Q: What does r2SCAN+rVV10 give for a P63/mmc WSe2 (0001)/R-3c NaNO3 (0001) stack?
A: The work of separation is 0.176 J/m², the shortest interatomic distance across the interface is 3.15 Å and the dipole potential step across the interface is 0.0173 eV.

Task: estimate the r2SCAN+rVV10 with HSE06 band edges result for Fm-3m LiCl (100)/Fm-3m KF (100).
Answer: valence band step from KF to LiCl 2.25 eV and conduction band step from KF to LiCl 1.74 eV

Task: estimate the r2SCAN+rVV10 result for a Fd-3m LiZn (110)/R-3c InF3 (10-14) stack (remark: this method failed a lab check: work of separation).
Answer: work of separation 2.41 J/m²

Q: What does r2SCAN+rVV10 give for a Cmcm LaRh (010)/Fm-3m MgO (100) stack?
A: The shortest interatomic distance across the interface is 2.76 Å and the dipole potential step across the interface is 0.804 eV.

Q: What does r2SCAN+rVV10 give for a P21/m MoTe2 (001)/Fm-3m NaCl (110) stack?
A: The shortest interatomic distance across the interface is 3.39 Å and the dipole potential step across the interface is -0.129 eV.

Task: estimate the r2SCAN with HSE06 band edges result for Rh2Si on Si(001).
Answer: electron barrier height 0.620 eV and hole barrier height 0.499 eV

Task: estimate the DFT-r2SCAN result for In2AsP (001) contacted by Ti5Ge3.
Answer: interfacial energy per unit area (γ_int) 0.0924 J/m²

Task: estimate the r2SCAN+rVV10 result for an I41/amd YPO4 (100)/Cmcm BaZnOS (110) stack.
Answer: work of separation 1.02 J/m², shortest interatomic distance across the interface 2.00 Å and dipole potential step across the interface 0.695 eV

Task: estimate the r2SCAN+rVV10 result for F-43m ZnS(110) on I-4 BAsO4(100).
Answer: work of separation 0.311 J/m², shortest interatomic distance across the interface 2.02 Å and dipole potential step across the interface -0.586 eV

Task: estimate the r2SCAN+rVV10 with HSE06 band edges result for a P213 RhSi (111)/P63mc ZnO (0001)B Schottky contact, coincidence cell 2 (remark: this method failed a lab check: a barrier's change between two metals on one substrate).
Answer: electron barrier height 0.160 eV and hole barrier height 2.36 eV

Q: What does r2SCAN+rVV10 with HSE06 band edges give for F-43m BP (110)/F-43m BN (110)?
A: The valence band step from BN to BP is 2.42 eV and the conduction band step from BN to BP is -1.42 eV.

Q: What does r2SCAN+rVV10 with HSE06 band edges give for P42/nmc ZrO2 (001)/Fd-3m Gd2Ti2O7 (100) (remark: 4f levels left out)?
A: The valence band step from Gd2Ti2O7 to ZrO2 is 0.600 eV and the conduction band step from Gd2Ti2O7 to ZrO2 is 1.80 eV.

Task: estimate the DFT-r2SCAN result for GaP (110) contacted by HfB2.
Answer: interfacial energy per unit area (γ_int) 1.67 J/m²

Task: estimate the DFT-r2SCAN result for the (110) surface of Zr2W3Si (space group P4332).
Answer: WF 4.01 eV

Task: estimate the r2SCAN+rVV10 result for GdN (space group Fm-3m).
Answer: V/N 15.2 Å³/atom
When it is measured, the volume is 15.62 Å³/atom (diffraction).

Task: estimate the r2SCAN+rVV10 with HSE06 band edges result for Fm-3m SrF2(111) on C2/m AlNbO4(001).
Answer: valence band step from AlNbO4 to SrF2 -1.86 eV and conduction band step from AlNbO4 to SrF2 2.10 eV

Q: What does r2SCAN+rVV10 with HSE06 band edges give for Pm-3m SrTiO3 (110)/P63/mmc AgAlO2 (10-10)?
A: The valence band step from AgAlO2 to SrTiO3 is -1.72 eV and the conduction band step from AgAlO2 to SrTiO3 is -1.26 eV.

Task: estimate the r2SCAN with HSE06 band edges result for Ta on CdZnTe2(001) (remark: this method failed a lab check: a barrier's change between two contacts on one III–V crystal; this method failed a lab check: a barrier's change between two nitrides or other such compounds on Si or Ge).
Answer: electron barrier height 0.884 eV and hole barrier height 0.593 eV

Q: What does r2SCAN+rVV10 with HSE06 band edges give for a P-6m2 WC (10-10)/F-43m BAs (110) Schottky contact (remark: this method failed a lab check: a barrier's change between two metals on one substrate)?
A: The electron barrier height is 0.690 eV and the hole barrier height is 1.06 eV.

Task: estimate the r2SCAN+rVV10 result for a Pmc21 AlGaN2 (010) [wurtzite (10-10)]/4H SiC (10-10) stack.
Answer: work of separation 2.96 J/m², shortest interatomic distance across the interface 1.69 Å and dipole potential step across the interface -0.701 eV

Q: What does r2SCAN+rVV10 give for a Pm-3m KMgF3 (100)/Fm-3m CsF (100) stack?
A: The work of separation is 0.445 J/m², the shortest interatomic distance across the interface is 1.99 Å and the dipole potential step across the interface is 1.87 eV.

Task: estimate the r2SCAN+rVV10 with HSE06 band edges result for Pm-3m ScPd3(100) on Fm-3m CaS(100) (remark: this method failed a lab check: a barrier's change between two metals on one substrate).
Answer: electron barrier height 0.788 eV and hole barrier height 2.61 eV

Q: What does r2SCAN+rVV10 give for a Pm-3m TmMg (100)/Fm-3m SrO (100) stack, coincidence cell 2 (remark: this method failed a lab check: work of separation)?
A: The work of separation is 1.04 J/m².

Q: What does r2SCAN+rVV10 give for a P63/mmc Co (10-11)/P63mc AlN (10-10) stack (remark: this method failed a lab check: work of separation)?
A: The work of separation is 2.54 J/m².

Task: estimate the HSE06 with spin–orbit coupling result for a Ge0.9375Sn0.0625/Si heterostructure, pseudomorphic on Si0.71875Ge0.28125(110).
Answer: conduction band step from Ge0.9375Sn0.0625 to Si -0.172 eV, valence band step from Si to Ge0.9375Sn0.0625 1.07 eV, calculated Eg(Ge0.9375Sn0.0625) 0.148 eV and calculated Eg(Si) 1.04 eV

Task: estimate the DFT-r2SCAN result for GaN with an a-BYO3 overlayer (remark: a learned potential made the glass).
Answer: insulator mass density ρ 3.87 g/cm^3 and ε_inf (insulator) 3.10

Q: What does r2SCAN+rVV10 give for a P21/m Ta2Se3 (10-1)/Fm-3m K2Te (110) stack?
A: The shortest interatomic distance across the interface is 3.16 Å and the dipole potential step across the interface is 0.911 eV.

Q: What does QSGW give for PbGe2O6 (space group P-31m)?
A: The minimum vertical gap Eg,dir in qsGW is 3.43 eV.

Q: What does r2SCAN+rVV10 give for P42/nmc ZrO2(101) on P-3m1 SnS2(0001)?
A: The work of separation is 0.486 J/m², the shortest interatomic distance across the interface is 3.03 Å and the dipole potential step across the interface is 0.662 eV.

Task: estimate the r2SCAN+rVV10 result for a Cmcm Nb2B3 (010)/P-3m1 MgCl2 (0001) stack (remark: this method failed a lab check: work of separation).
Answer: work of separation 0.306 J/m²

Task: estimate the r2SCAN+rVV10 result for an I-42d CdGeAs2 (110)/I-42d CdSiAs2 (110) stack.
Answer: work of separation 1.48 J/m², shortest interatomic distance across the interface 2.35 Å and dipole potential step across the interface -0.00512 eV

Q: What does r2SCAN+rVV10 give for a Pnma GdScO3 (110)/Cmc21 Si2N2O (100) stack?
A: The shortest interatomic distance across the interface is 1.62 Å.